UPb (I41/amd): calculated and measured properties

Lattice constant c. Calculations give 10.05 Å with PBEsol. Experiment gives 10.518 Å (diffraction).

Lattice constant a. Calculations give 4.503 Å with PBEsol. Experiment gives 4.579 Å (diffraction).

Density. Calculations give 14.51 g/cm³ with PBEsol and 12.59 g/cm³ with r2SCAN. Measurements give 13.27 g/cm³ (tetragonal, related to α-ThSi2, X-ray density, X-ray powder diffraction).